Computed values

According to rVV10, SnSe2 [R-3m] has a volume of 27.6 A^3/atom. When SnSe2 (P-3m1) is measured, the volume is 25.74 Å³/atom (diffraction). According to SevenNet-0 (machine-learned potential), TiMo3CN [Imm2] has a volume of 12.6 A^3/atom. According to MACE-MPA-0 (machine-learned potential), cubic Laves phase NbCo2 (+2% biaxial strain in the (001) plane) has a volume of 13.0 A^3/atom. In experiments on unstrained NbCo2 (Fd-3m), the volume is 12.95 Å³/atom (diffraction). According to PBEsol+U, Ag2POF5 [Imm2] (remark: doubtful: it relaxed to a cell whose proportions differ from the given one's by over 8%) has a volume of 15.3 A^3/atom. According to r2SCAN+rVV10, Ni7Cu [Fm-3m] has a volume of 10.5 A^3/atom. At the HSE level, MgVPb [P4/nmm] (at 4 GPa) shows a volume of 19.0 A^3/atom. According to r²SCAN, V2Fe [Fmmm] (remark: doubtful) has a volume of 12.5 A^3/atom. According to GGA-PBEsol, MgNb2B6 [P6/mmm] has a volume of 9.1 A^3/atom. According to HISS, Zr3NbTi4Ge4 [Amm2] has a volume of 17.4 A^3/atom. At the r2SCAN+rVV10 level, GeBi2SeTe3 [R3m] shows a volume of 31.2 A^3/atom. According to optB86b-vdW, Hf2O [Pnnm] has a volume of 15.1 A^3/atom. According to r2SCAN+rVV10, Ti4Fe [I4/m] has a volume of 15.2 A^3/atom. At the r2SCAN+SOC level, In2Al5N4As3 [R3m] shows a volume of 16.1 A^3/atom. At the MACE-MPA-0 (machine-learned potential) level, TiPdAl [P-62m] shows a volume of 15.8 A^3/atom. At the HISS level, L10 NiPd (remark: doubtful: it relaxed to a cell whose proportions differ from the given one's by over 8%) shows a volume of 13.7 A^3/atom. According to r²SCAN, AuInSe2 [R-3m] has a volume of 27.6 A^3/atom. According to MACE-MPA-0 (machine-learned potential), MgSn3O4 [Cmcm] has a volume of 18.3 A^3/atom. According to DFT-LDA, wurtzite InSb [P63mc] has a volume of 33.1 A^3/atom. Experimentally, InSb (F-43m) has a volume of 33.98 Å³/atom (diffraction). At the r²SCAN level, Ba3Lu4O9 [R3] (+1.2% biaxial strain in the (10-10) plane) shows a volume of 16.4 A^3/atom. Experimentally, unstrained Ba3Lu4O9 (R3) has a volume of 16.24 Å³/atom (diffraction). According to HSE, In4NSb2As [Pmm2] has a volume of 27.5 A^3/atom. At the CAM-B3LYP level, CdHgZn5S7 [R3m] shows a volume of 21.6 A^3/atom. At the r²SCAN level, ordered Cd0.5Hg0.5Te [P-4m2] (4 + 4 superlattice) shows a volume of 35.4 A^3/atom. According to mBEEF, Y3N2 [P-3m1] has a volume of 18.5 A^3/atom. At the HSE12s level, Ti3Ir [Fm-3m] (remark: doubtful: the cells may be in different spin or electronic states, so their differences needn't come from the stated change) shows a volume of 15.2 A^3/atom. When Ti3Ir (Pm-3n) is measured, the volume is 15.64 Å³/atom (diffraction). According to r²SCAN, Ca2MnO3 [Immm] has a volume of 12.7 A^3/atom. At the GGA-PBEsol level, PdAu2Sn4 [R-3m] (+3% uniaxial strain along [0001]) shows a volume of 22.8 A^3/atom. According to r²SCAN, MgGa2SiN4 [I-42m] (+1.5% biaxial strain in the (001) plane) has a volume of 11.1 A^3/atom. At the r²SCAN level, BaMg2Sb2 [I4/mmm] shows a volume of 31.0 A^3/atom. Experimentally, BaMg2Sb2 (P-3m1) has a volume of 31.92 Å³/atom (diffraction). According to r²SCAN, InBAl2Sb4 [I-4] has a volume of 27.5 A^3/atom. At the HSE level, Co2AlSi [Fm-3m] (+1.6% biaxial strain in the (110) plane) shows a volume of 11.0 A^3/atom. At the SCAN+rVV10 level, Ti3Ga [Pmmn] shows a volume of 16.1 A^3/atom. When Ti3Ga (P63/mmc) is measured, the volume is 16.54 Å³/atom (diffraction). At the MS0 level, Ba2Te2SeS [P1] (-2.4% biaxial strain in the (001) plane) shows a volume of 36.3 A^3/atom.